First-principles data

CdIn2P2Te [Imm2], light: sun, lifetime: 1, gap: HSE06, bands: semilocal / HSE06, with r²SCAN's spin-orbit correction / calculated band-gap energy (E_g) in the PV cell 1.10 eV
monoclinic BiCoGeO5 [P21/c] / r²SCAN+U+rVV10 / heat of formation -1.6 eV atom⁻¹
rhombohedral Ba3(BO3)2 [R-3c] / r2SCAN (remark: without LO-TO splitting) / highest Γ-point phonon frequency 1208 1/cm
LiFe2Mo3N6 [Cmcm], (010) surface / PBEsol / WF 3.9 eV
monoclinic BiFeMoSbO7(001) surface [Cc] / r²SCAN+rVV10 (remark: may be polar) / surface energy per unit area 0.8 J/m2
triclinic BaGa2GeTe5 [P-1] / r²SCAN+rVV10 / cell volume per atom 34 Å3/atom
BaLaNbO5 [P1] / r2SCAN / volumetric mass density 6.29 g cm⁻³ / decomposition energy (negative if stable) 36 meV atom⁻¹ / cohesive energy E_c 6.66 eV atom⁻¹
La2Zn2BN3 [Imm2] / r2SCAN / volumetric mass density 5.83 g cm⁻³ / decomposition energy (negative if stable) 99 meV atom⁻¹ / cohesive energy E_c 5.02 eV atom⁻¹ / DOS at the Fermi level 0.06 per eV per atom
cubic zinc technetium oxide Zn6TcO8 [Fm-3m] / r2SCAN / shear modulus 62 GPa / Young's modulus (Y) 164 GPa
rhombohedral Mn2O2(SO4) [R3m] / r²SCAN+U / shear modulus 15 GPa / Young's modulus (Y) 42 GPa
tetragonal Li4Mn(PO4)P(102) surface [P-421m] / r2SCAN / surface energy per unit area 0.8 J/m2
cubic TaCo3Ru4 intermetallic [Im-3m], no spin / r2SCAN / calculated bandgap energy 0.0 eV
tetragonal lithium manganese oxide LiMn2O4 [P41] / r²SCAN+U / cell volume per atom 10 Å3/atom; vs expt.: LiMn2O4 (Fd-3m): volume 10.01 Å³/atom (diffraction)
tetragonal CoAsO4 [I41md] / r²SCAN+U / cell volume per atom 9 Å3/atom
cubic WRe intermetallic [Fd-3m], (111) surface / r2SCAN / WF 4.0 eV
rhombohedral vanadium tungsten oxide V2W2O9 [R-3c] / r2SCAN (remark: the magnetic order is undecided) / magnetic moment 0.3 μ_B/atom
monoclinic Sc2MnAlBi intermetallic [P2/m] / r²SCAN+rVV10 / heat of formation -0.4 eV atom⁻¹
trigonal titanium niobium carbide TiNb2C3 [P-3m1] / r2SCAN / cell volume per atom 11 Å3/atom
orthorhombic iron aluminum boride Fe3Al2B2 [Cmmm] / r2SCAN / shear modulus 123 GPa / Young's modulus (Y) 299 GPa
orthorhombic nickel iron chromium oxide NiFeCrO4 [Imma] / r2SCAN / heat of formation -1.9 eV atom⁻¹
monoclinic strontium zirconium oxide SrZrO3 [P21/c] / r2SCAN / incompressibility 112 GPa; vs expt.: SrZrO3 (Pnma): bulk modulus 157 GPa (powder, quoted from McKnight et al. and Knight and Bull)
triclinic Sr10Mg5WMo4O30 [P-1] / r2SCAN / magnetic moment 0.0 μ_B/atom
triclinic bismuth iridium vanadium telluride Bi2IrVTe6 [P-1] / r²SCAN+rVV10 / calculated bandgap energy 0.0 eV
SrCu2F6 [P21/m] / the learned potential PET-MAD, at its own relaxed structure and not DFT's / mean atomic volume of the MLFF-optimized structure 13.86 Å3/atom / MLIP formation energy (MLIP-relaxed structures) -2.517 eV atom⁻¹ / ML-potential decomposition energy (negative if stable, all structures relaxed with the same potential) 39 meV atom⁻¹